NH4ZrSnF7 (Pmna): calculated and measured properties

### Volume
| source | value | notes |
|---|---|---|
| r²SCAN | 11.34 Å³/atom | calculated |
| measured | 11.67 Å³/atom | diffraction |